Task: estimate the HSE06 result for tetragonal magnesium fluorozirconate (space group P42/mcm).
Answer: theoretical VBM–CBM gap 8.49 eV

Task: estimate the r²SCAN result for Cs2RuO4Cl2 (space group R3m).
Answer: volume per atom 30.1 Å³/atom

Q: What does r²SCAN give for orthorhombic Cs2InGaH4 (space group Pmma)?
A: The formation energy per atom is -0.28 eV/atom.

Q: What does r²SCAN give for monoclinic Mg2AlSi2N5 (space group Cc) (non-spin-polarized)?
A: The ρ is 3.18 g/cm^3 and the E_coh per atom is 5.43 eV/atom.

Q: What does r²SCAN give for orthorhombic LaY2Ge6 (space group Immm)?
A: The formation energy per atom is -0.67 eV/atom.

Task: estimate the r2SCAN+rVV10 result for monoclinic IrOF4 (space group C2/c).
Answer: theoretical VBM–CBM gap 0.54 eV

Task: estimate the r2SCAN+rVV10 result for trigonal Cs3Mo2Br9 (space group P-3m1).
Answer: ρ 4.77 g/cm^3 and E_coh per atom 3.33 eV/atom

Task: estimate the r2SCAN+rVV10 result for rhombohedral KSi2O4Cl (space group R-3m).
Answer: formation energy per atom -2.79 eV/atom

Q: What does r2SCAN+U give for rhombohedral Ni2MnOsO6 (space group R3)?
A: The formation energy per atom is -1.38 eV/atom.

Task: estimate the r²SCAN result for tetragonal LaCdSb2 (space group P4/nmm).
Answer: ρ 7.26 g/cm^3, E_coh per atom 3.29 eV/atom and Fermi-level density of states 0.60 per eV per atom

Task: estimate the DD-r2SCANH with spin-orbit coupling result for monoclinic Bi2Si2O7 (space group P21/m).
Answer: theoretical VBM–CBM gap 4.70 eV

Q: What does r²SCAN give for hexagonal K2Na2O(O2) (space group P-6m2)?
A: The magnetic moment per atom is 0.00 μB/atom.

Q: What does r2SCAN+rVV10 give for ReCl4 (space group Cmce)?
A: The ρ is 4.77 g/cm^3 and the E_coh per atom is 3.48 eV/atom.

Q: What does r2SCAN+rVV10 give for orthorhombic Na2GdBiTe4 (space group Cccm)?
A: The magnetic moment per atom is 0.00 μB/atom.

Task: estimate the r2SCAN+rVV10 result for tetragonal Li2ZnGeSe4 (space group I-4).
Answer: ρ 4.23 g/cm^3, energy above the lowest-energy combination of other phases -20 meV/atom and E_coh per atom 3.37 eV/atom
When Li2ZnGeSe4 (monoclinic, Pc) is measured, the density is 4.193 g/cm³ (calculated from X-ray cell).

Task: estimate the r²SCAN result for TlCo2SbO6 (space group Cmcm).
Answer: ρ 6.09 g/cm^3, energy above the lowest-energy combination of other phases 36 meV/atom and E_coh per atom 4.44 eV/atom

Task: estimate the r2SCAN+U result for tetragonal Rb2CoMnO4 (space group I-4).
Answer: maximum local magnetic moment 3.06 μ_B, saturation magnetic polarisation Js 0.00 T and magnitude of the spin polarization at the Fermi level 100 %

Task: estimate the r²SCAN result for trigonal NaCu6As3 (space group P-31m).
Answer: formation energy per atom -0.10 eV/atom

Task: estimate the r²SCAN result for monoclinic Bi4CuCoO8 (space group P2/c).
Answer: ρ 8.64 g/cm^3, energy above the lowest-energy combination of other phases 41 meV/atom and E_coh per atom 4.08 eV/atom

Task: estimate the r²SCAN result for tetragonal Pt2ZrS4 (space group I41/a).
Answer: formation energy per atom -1.00 eV/atom

Task: estimate the r²SCAN result for Co2TiSi (space group Fm-3m).
Answer: maximum local magnetic moment 1.17 μ_B, saturation magnetic polarisation Js 0.50 T, magnitude of the spin polarization at the Fermi level 100 % and magnetic energy difference ΔE = E_other − EFM (lowest-energy other order) 144 meV per magnetic atom
Experiment gives it a saturation moment per atom of 0.49 μB (L2_1 Heusler, 5 K, SQUID magnetometry).

Q: What does r²SCAN give for tetragonal Ba2PbFeO6 (space group I4mm)?
A: The volume per atom is 14.2 Å³/atom.

Q: What does GGA-PBE give for orthorhombic thulium tritelluride (space group Cmcm)?
A: The ρ is 7.32 g/cm^3, the energy above the lowest-energy combination of other phases is 4 meV/atom and the Fermi-level density of states is 0.262 per eV per atom.

Q: What does evGW0 from PBE give for orthorhombic SrCa2F6 (space group Immm)?
A: The minimum vertical QP gap in eigenvalue-only self-consistent GW with fixed W (evGW0) is 11.69 eV.

Q: What does HSE06 give for tetragonal TlLaTiO4 (space group P4/nmm)?
A: The theoretical minimum vertical gap between the valence and conduction bands is 3.35 eV, the ρ is 6.93 g/cm^3 and the energy above the lowest-energy combination of other phases is 34 meV/atom.

Q: What does r2SCAN+rVV10 give for tetragonal TiOsSb (space group P4/nmm)?
A: The volume per atom is 18.1 Å³/atom.

Q: What does r2SCAN+rVV10 give for BeHCl (space group Cmc21)?
A: The ρ is 1.77 g/cm^3, the energy above the lowest-energy combination of other phases is 0 meV/atom and the E_coh per atom is 3.40 eV/atom.

Q: What does r2SCAN+U give for rhombohedral manganese(III) bromide (space group R-3c)?
A: The magnetic moment per atom is 1.00 μB/atom.

Task: estimate the r2SCAN+U result for AlV2O4 (space group I41md).
Answer: theoretical minimum vertical gap between the valence and conduction bands 0.73 eV

Q: What does GGA-PBE give for hexagonal Al2SiC3 (space group P63mc)?
A: The formation energy per atom is 0.20 eV/atom.

Q: What does r2SCANh give for orthorhombic K3TaS4 (space group Pnma)?
A: The formation energy per atom is -1.51 eV/atom.

Task: estimate the r2SCAN+rVV10 result for o-B6Se.
Answer: magnetic moment per atom 0.00 μB/atom